r2SCAN+rVV10 run on LiBr·H2O in Cmcm finished: atomic volume = 12.4 Å³ per atom [experimental value: volume = 12.80 Å³/atom (diffraction)]
DFT (PBE) run on NdCuPdO4 (neodymium copper palladium oxide) in C2/c, #15 finished: atomic volume = 12.4 Å³ per atom